DFT results

[DFT-PBE] CoAu2Ag in I4/mmm: maximum site-projected spin moment = 1.870 μ_B
[DFT-PBE] Ni4 Si6 Zr3 in I4/mmm: maximum site-projected spin moment = 0.000 μ_B
[DFT-PBEsol] Fe2CoNi2 in I4mm, -3.6% uniaxial strain along [001]: maximum site-projected spin moment = 2.338 μ_B, tension-positive uniaxial stress = -6.397 GPa
[DFT-r2SCAN] Fe4 Li1 Na3 Se8 in P1: maximum site-projected spin moment = 3.481 μ_B
[HSEsol] FeAl in Pm-3m: maximum site-projected spin moment = 0.985 μ_B [measured: ordered moment = 0 μB (for Fe)]
[DFT-r2SCAN] Cr1 Ge1 Nb1 O6 Sr1 in F-43m, on the lattice of SrSnCrNbO6: maximum site-projected spin moment = 2.759 μ_B
[PW91] Gd1 La1 O2 S1 in P3m1: maximum site-projected spin moment = 7.003 μ_B
[DFT-HSE06] Gd1 O3 Y1 in P3m1, +2% uniaxial strain along [1-100]: maximum site-projected spin moment = 6.843 μ_B
[PBE+U] rubidium ferrite in Pna21: maximum site-projected spin moment = 4.110 μ_B [measured: RbFeO2 (Pbca): ordered moment = 3.925 μB (for Fe, neutron powder diffraction)]
[DFT-PBE] Au1 Ni1 P3 in C2/m: maximum site-projected spin moment = 0.000 μ_B
[DFT-PBE] Fe1 Ga8 Lu2 in P4/mmm: maximum site-projected spin moment = 0.940 μ_B
[PW91] Bi2 Mn1 S2 Te2, free-standing 2D crystal: maximum site-projected spin moment = 4.548 μ_B
[vdW-DF] T-phase bismuth iron oxide, +0.8% biaxial strain in the (001) plane: maximum site-projected spin moment = 3.716 μ_B [measured: unstrained BiFeO3 (R3c): ordered moment = 3.75 μB (for Fe)]
[DFT (LDA)] titanium(II) fluoride in Fm-3m: maximum site-projected spin moment = 2.054 μ_B
[DFT (LDA)] CdMnSe2 in Cm, +1.6% biaxial strain in the (010) plane, other dimensions held: maximum site-projected spin moment = 4.580 μ_B
[DFT-PBE] B8 Co3 Ta7 in P6/mmm: maximum site-projected spin moment = 0.520 μ_B